## Cd2NiC10N4O8H14Cl4 [P-1]
DFT-HSE06 results
remark: doubtful: two programs disagree under PBEsol
calculated energy band gap: 3.87 eV

## Ag2InAsSe4 [I-4]
DFT-HSE06 results
calculated energy band gap: 1.37 eV

## Ba4TaNbO9 [P3c1]
DFT-r2SCAN results
calculated energy band gap: 4.01 eV

## ScTaO4 [Pnc2]
DD-r2SCANH results
calculated energy band gap: 5.80 eV

## Sc2AsSb [R-3m], +1.5% biaxial strain in the (10-10) plane
DFT-HSE06 results
calculated energy band gap: 0.00 eV

## MgSiN2 (magnesium silicon nitride) [Cm], in the MgGeN2 lattice
TPSS results
calculated energy band gap: 2.09 eV
expt.: unstrained MgSiN2 (wurtzite-type superstructure, orthorhombic, Pna21): band gap = 5.6 eV (powder, X-ray absorption and emission spectroscopy)

## FePd8Cu2 [C2/m], (001) in-plane biaxial strain of +2%, no out-of-plane cell relaxation
DFT-HSE06 results
calculated energy band gap: 0.00 eV

## Pt5S8Se2 [P-3m1], +2% [1-100] uniaxial strain
HSE06+D3 results
calculated energy band gap: 0.93 eV

## La3CuZrS7 [P63], +2.4% biaxial strain in the (10-10) plane
vdW-DF-C09 results
calculated energy band gap: 1.90 eV

## CsGeTaS5 [P-1], +1.2% (001) biaxial strain
DFT-HSE06 results
calculated energy band gap: 1.95 eV
expt.: unstrained CsGeTaS5 (triclinic): band gap = 1.99 eV

## AgCuHgGeTe4 [I-4], +0.8% [110] uniaxial strain
DFT-HSE06 results
calculated energy band gap: 0.20 eV

## CdZn2HgSe3Te [Cc]
DFT-HSE06 results
calculated energy band gap: 1.14 eV

## Sr2HfPtO6 [C2/m], pressure: 10 GPa
DFT-r2SCAN results
calculated energy band gap: 2.27 eV

## Co8Fe4GaSi3 [Pm-3m]
DFT-PBEsol results
calculated energy band gap: 0.00 eV

## C2HgN2Se2 [P2_1/c], -3% [010] uniaxial strain
optB86b-vdW results
calculated energy band gap: 2.06 eV

## SrMg2Ag2 [I4/mmm], in the SrMg2Zn2 lattice
MS-PBEl results
calculated energy band gap: 0.00 eV